Calculated properties

With r²SCAN+rVV10, we obtain for MgAg2SiSe4 (I-4) a V/N of 24.7 Å^3/atom.

Calculations on LiNbO3-type zinc metagermanate (under +5.4% shear between [1-100] and [11-20]) with rigid-ion Morse (force field) yield an energy relative to the unstrained structure of 11.32 meV/atom and a shear stress of 7.101 GPa.

Calculations on HfTi2N2 (Immm) (at 5 GPa) with DFT-HSE06 yield a calculated bandgap of 0.00 eV.

Calculations on AgAuSrSnCl6 (R3) with DFT-r2SCAN yield a volumetric mass density of 4.135 g/cm^3, a mean nearest-neighbour (NN) spacing of 2.624 angstrom, a unit cell dimension a of 7.055 angstrom, a mean Ag–neighbor distance (6 nearest neighbors) of 2.773 angstrom and a mean Au–neighbor distance (6 nearest neighbors) of 3.175 angstrom.

With DFT-HSE06, we obtain for SnPb2Se3 (P-3m1) a calculated bandgap of 0.39 eV. As measured, SnPb2Se3 (alloy, Fm-3m) has a band gap of 0.1 eV (film, doped, 2 K, infrared Landau-level magneto-spectroscopy).

With PET-OMat-S+D3(BJ) (machine-learned potential), we obtain for Cd2ZnSeTe2 (I-4m2) (+3.6% shear strain between [001] and [100]) a lowest zone-center optical phonon frequency (negative if imaginary) of 36.34 cm⁻¹.

With r²SCAN+rVV10, we obtain for NaLiSrBr4 (Cm) (at 2 GPa) a calculated bandgap of 4.99 eV.

With N12, we obtain for RuAl (ruthenium aluminide) (P2/m) (keeping the AgAl lattice) an electronic DOS in a window of about ±0.2 eV centered on the Fermi energy of 1.038 states/eV per atom.

Calculations on LiAg3I4 (I-42m) (under biaxial strain of +2% in the (001) plane) with PBEsol+D3 yield a calculated bandgap of 2.08 eV.

Calculations on ordered Zn0.2Hg0.8S0.8Te0.2 (I-4) with DFT-r2SCAN yield a volumetric mass density of 7.145 g/cm^3, a mean nearest-neighbour (NN) spacing of 2.480 angstrom, a unit cell dimension a of 9.371 angstrom, a c of 5.947 angstrom and a mean bond length between the Hg site and its 4 nearest neighbours of 2.637 angstrom.

With MACE-MPA-0 (machine-learned potential), we obtain for MgPbSn4Se3S3 (P2/m) an E_f of -0.56 eV/atom.

Calculations on PbSiGe2 (Pmm2) with DFT-HSE06 (remark: without LO-TO splitting) yield a highest phonon wavenumber at q = 0 (without LO–TO splitting) of 356 cm⁻¹.

Calculations on In5P2As3 (I-4m2) with DFT-PBEsol (remark: without LO-TO splitting) yield a highest phonon wavenumber at q = 0 (without LO–TO splitting) of 308 cm⁻¹.

Calculations on NaFeO3 (R-3c) with DFT-HSE06 (remark: not the ground state) yield a CBM effective mass of 0.32 m_0.

With DFT-r2SCAN, we obtain for K2AcAlSe4 (P2/m) a lowest zone-center optical phonon frequency (negative if imaginary) of -82.68 cm⁻¹.

Calculations on Nb2CuSi2 (Immm) with HISS yield an electronic DOS in a window of about ±0.2 eV centered on the Fermi energy of 0.332 states/eV per atom.

Calculations on Y3Lu3Al2O2 (Fmmm) with DFT-PBEsol yield a V/N of 19.6 Å^3/atom.

Calculations on Ba2P (I4/mmm) (keeping the Ba2As lattice) with DFT-r2SCAN yield a lowest zone-center optical phonon frequency (negative if imaginary) of -37.45 cm⁻¹.

With MS-B86bl, we obtain for C15 NbCr2 (Fd-3m) (-1.6% uniaxial strain along [001]) a V/N of 13.6 Å^3/atom. When unstrained NbCr2 (Fd-3m) is measured, the volume is 14.13 Å³/atom (diffraction).

With MACE-MPA-0 (machine-learned potential), we obtain for BaAgGa3 (I4mm) (under biaxial strain of +0.8% in the (001) plane) a V/N of 23.8 Å^3/atom.

With DFT-PBEsol, we obtain for Ca2Au2AsP (P3m1) (+3.6% shear strain between [0001] and [11-20]) a mean nearest-neighbour (NN) spacing of 2.688 angstrom, a shortest bond length from Ca to its first coordination sphere of 3.083 angstrom and a distance from Ca to its farthest first-shell neighbor of 3.265 angstrom.

With optB86b-vdW, we obtain for BaSrPdZn (R3m) (remark: doubtful) a mean magnitude of the group velocity on the Fermi surface of 3.111 10⁵ m/s.

With MACE-MPA-0 (machine-learned potential), we obtain for Ti2TaSi3 (Pmmm) (remark: without LO-TO splitting) a highest phonon wavenumber at q = 0 (without LO–TO splitting) of 320 cm⁻¹.

With DFT-PBEsol, we obtain for Al4P3As (P-4m2) (+2% biaxial strain in the (001) plane) an energy relative to the unstrained structure of 6.088 meV/atom and an average of the two in-plane principal stresses (tension taken as positive) of 2.277 GPa.

With PET-OMAD-S (machine-learned potential), we obtain for fluorite-type PtSn2 (under biaxial strain of +2% in the (111) plane) an energy relative to the unstrained structure of 2.567 meV/atom and an average of the two in-plane principal stresses (tension taken as positive) of 1.138 GPa.

Calculations on ordered GaP0.5As0.25Sb0.25 (Pmm2) with PBEsol+D3(BJ)-ATM+SOC yield a V/N of 22.1 Å^3/atom.

With DFT-PBEsol, we obtain for hexagonal titanium diboride (remark: doubtful: two programs disagree under PBEsol) a resistivity ρ at 300 K of 6.4 μΩ·cm. When it is measured, the resistivity is 6.7 μΩ cm (single crystal, 298 K, 16.5 and 90 deg from growth axis).

Calculations on Cs3RbBr4 (Cmmm) (+2% uniaxial strain along [001]) with DFT-HSE06 yield a calculated minimum direct band gap of 5.407 eV.

With DFT-PBEsol, we obtain for KAlS2 (I-4m2) a CBM effective mass of 0.41 m_0.

Calculations on Ti3S5Te (P31m) with rVV10 yield a bulk modulus of 36 GPa.

Calculations on CsNO3 (cesium nitrate) (Pmmn) (under biaxial strain of -1% in the (100) plane) with DFT-PBEsol (remark: without LO-TO splitting) yield a highest phonon wavenumber at q = 0 (without LO–TO splitting) of 1390 cm⁻¹.

Calculations on RbAu3Si (R3m) (under biaxial strain of +1.5% in the (11-20) plane) with DFT-PBEsol yield an energy relative to the unstrained structure of 2.636 meV/atom and an average of the two in-plane principal stresses (tension taken as positive) of 1.179 GPa.